Simulation summary

## YFeGe2 (space group Cmcm)
r²SCAN results
formation energy: -0.37 eV per atom

## LiAg4Zn4 (space group I4/mmm)
MACE-MPA-0 (machine-learned potential) results
formation energy: -0.10 eV per atom

## In5SnSb2AsTe (space group P1)
AM05 results
remark: doubtful: it includes the strain energy of another functional's geometry
formation energy: -0.12 eV per atom

## Ca3Hg2AsP3 (space group Cm)
r²SCAN results
formation energy: -0.81 eV per atom

## KInTe (space group Cmcm)
vdW-DF results
remark: doubtful: it includes the strain energy of another functional's geometry
formation energy: -0.77 eV per atom

## FeAu9Zn2 (space group P4/mmm)
PET-OMat-S (machine-learned potential) results
formation energy: -0.04 eV per atom

## TaIrCu4 (space group F-43m)
HSE06 results
formation energy: -0.14 eV per atom

## NbP (space group Pnma)
PET-OMat-S (machine-learned potential) results
formation energy: -0.72 eV per atom

## Nb2Sn3S10 (space group C2/m)
optB88-vdW results
remark: doubtful: it includes the strain energy of another functional's geometry
formation energy: -0.76 eV per atom

## TbAgS2 (space group R-3m)
r²SCAN results
formation energy: -1.47 eV per atom

## Pt4Ni3 (space group R3), FM
rVV10 results
formation energy: -0.04 eV per atom

## Mn2Fe3Al4 (space group P-3m1)
mBEEF results
remark: doubtful: it includes the strain energy of another functional's geometry
formation energy: -0.21 eV per atom

## Ag2Au6BiSb (space group C2)
HSE06 results
formation energy: 0.03 eV per atom

## ZrTa3Si3Ge (space group Pm)
vdW-DF-cx results
formation energy: -0.46 eV per atom

## W2S2TeSe (space group Imm2)
HSE06 results
remark: doubtful: it includes the strain energy of another functional's geometry
formation energy: -0.47 eV per atom

## Ga2Bi2S5 (space group P-3m1)
TM results
remark: doubtful: it includes the strain energy of another functional's geometry
formation energy: -0.41 eV per atom

## MoTe2 (molybdenum ditelluride) (space group P-6m2)
rev-vdW-DF2 results
formation energy: -0.24 eV per atom
expt.: MoTe2 (P21/m): formation enthalpy -84 kJ/mol (powder, 298.15 K, quoted from O'Hare and Hope)

## MgZrRhIn (space group F-43m)
PBEsol results
formation energy: -0.50 eV per atom

## VMoTaO6 (space group P42nm)
r²SCAN results
remark: not the ground state; doubtful
formation energy: -2.56 eV per atom

## SnPt2S3Se3 (space group P3m1)
LDA results
remark: doubtful: it includes the strain energy of another functional's geometry
formation energy: -0.42 eV per atom

## Hf2PtS4Te2 (space group P3m1)
r2SCAN+D3(BJ) results
formation energy: -1.22 eV per atom

## HfPd2O6 (space group P-31m)
MACE-MPA-0+D3(BJ) (machine-learned potential) results
formation energy: -1.50 eV per atom

## Rb2TiClBr5 (space group I4mm)
PBEsol results
formation energy: -1.68 eV per atom

## HfV3Mg2C2 (space group P3m1)
RPA@r2SCAN results
formation energy: -0.28 eV per atom

## Tl3SeO4F (space group I4/mcm)
vdW-DF2 results
remark: doubtful: it includes the strain energy of another functional's geometry
formation energy: -1.16 eV per atom

## Ti3NbN2 (space group Imma)
r²SCAN results
formation energy: -1.36 eV per atom

## FePTe4 (space group C2/m)
rev-vdW-DF2 results
formation energy: 0.00 eV per atom

## MgTaO3 (space group Cmcm)
AM05 results
remark: doubtful: it includes the strain energy of another functional's geometry
formation energy: -2.52 eV per atom

## GeSn4S7Se3 (space group P3m1)
PET-OMAD-S (machine-learned potential) results
remark: doubtful: it includes the strain energy of another functional's geometry
formation energy: -0.36 eV per atom

## Zr2CdN (space group Cmcm)
PBEsol results
formation energy: -1.11 eV per atom

## LaZnIn (space group P63mc)
PBEsol results
formation energy: -0.50 eV per atom

## Cd3BeS2Te2 (space group Pm)
HSE06 results
formation energy: -0.62 eV per atom